Calculated properties

Li2B4O7 (Imm2) | r²SCAN | mean atomic volume 10.2 Å^3/atom; vs experiment: Li2B4O7 (I41cd): volume 8.85 Å³/atom (diffraction)
MnFeCl6 (P31) | r2SCAN+U+rVV10 | mean atomic volume 21.2 Å^3/atom
Sc4Pt6Al7 (Im-3m) | GGA-PBE | ρ_calc 8.80 g cm⁻³ | cohesion energy 5.25 eV per atom | Fermi-level density of states 0.73 per eV per atom
MgNi2H3 (Cmce) | r²SCAN | shear modulus of elasticity 63 GPa | E-modulus 163 GPa
Cs2Be2O3 (I213) | HSE | mean atomic volume 18.6 Å^3/atom
RaThBr6 (Pc) | r2SCAN+rVV10 | calculated band gap 4.42 eV
EuAg5 (P6/mmm) | r²SCAN | ρ_calc 9.02 g cm⁻³ | decomposition energy ΔEd (compound minus competing phases) -8 meV per atom | cohesion energy 2.92 eV per atom | Fermi-level density of states 0.47 per eV per atom
ScRh3B (I4mm), spin-paired calculation | r²SCAN | E_form -0.70 eV per atom
La3Pd4Zn4 (Immm) | GGA-PBE | E_form -0.70 eV per atom
LuMgBC2 (C2/m) | r²SCAN | mean atomic volume 13.2 Å^3/atom
LiCo2O3 (C2/m) | r2SCAN+U | E_form -1.50 eV per atom
Ba2CuO2Br2 (P21/m) | r2SCAN+rVV10 | E_form -2.15 eV per atom
CuNiO2 (C2) | r²SCAN | E_form -0.93 eV per atom
La2AgNiO5 (P4/mbm) | r²SCAN (remark: the magnetic order is undecided) | magnetization M 0.11 μB per atom
Li2Fe5S8 (P2) | r²SCAN | ρ_calc 2.88 g cm⁻³ | decomposition energy ΔEd (compound minus competing phases) 44 meV per atom | cohesion energy 4.04 eV per atom
Si16Sb8As30Te9 (P-3) | r2SCAN+rVV10 | E_form -0.07 eV per atom
Ba3Ho4O9 (R3) | GGA-PBEsol (remark: 4f moments left out) | magnetization M 0.00 μB per atom
LiAgFe2Te4 (P222) | r2SCAN+rVV10 | E_form -0.21 eV per atom
Mn2Co3NiGe2 (I-42d) | r²SCAN | mean atomic volume 11.8 Å^3/atom
TlBaO2Br (P4mm) | r2SCANh | mean atomic volume 24.1 Å^3/atom
Na2Ni2TeO6 (Pnma) | r2SCAN+U | magnetization M 0.00 μB per atom
ReOCl3 (C2/m) | r2SCAN+rVV10 | bulk modulus B 34 GPa
Eu2VI4Br2 (C2/m) | GGA-PBE | magnetization M 1.89 μB per atom
PCl3 (P-1) | r2SCAN+D4 | ρ_calc 2.02 g cm⁻³
K5Co2Fe3O10 (I-42d) | r2SCAN+U | stabilization energy of the best altermagnetic state over the best non-altermagnetic state 27.5 meV per magnetic atom | maximal altermagnetic spin-splitting energy 0.07 eV
Zr3Zn (Pm-3m) | GGA-PBE | mean atomic volume 20.6 Å^3/atom
NaAg3HfTe4 (P-43m) | r2SCAN+rVV10 | E_form -0.53 eV per atom
Ti2VRh3As3 (I-4m2) | r²SCAN | mean atomic volume 16.6 Å^3/atom
ZrCl3 (Pnma) | r2SCAN+D4 | calculated band gap 0.00 eV
NaMnCl3 (Pnma) | r2SCAN+U | magnetization M 0.00 μB per atom
Sr2FeAs2 (Ibam) | r2SCAN+rVV10 | ρ_calc 4.83 g cm⁻³ | cohesion energy 3.99 eV per atom
ScPtGa4 (Cmcm) | r²SCAN | shear modulus of elasticity 38.5 GPa | E-modulus 103 GPa